Simulation summary

With r2SCAN+rVV10, we obtain for CuAuGeSe3 (Cc) a formation enthalpy of -0.15 eV/atom.

Calculations on Sr2CrOsO6 (C2/m) with r2SCAN+U yield a magnetic moment of 0.00 μB/atom. Measurements on Sr2CrOsO6 (R-3) find a saturation moment per atom of 0.022 μB (polycrystal, 4.5 K, vibrating-sample magnetometry up to 35 T).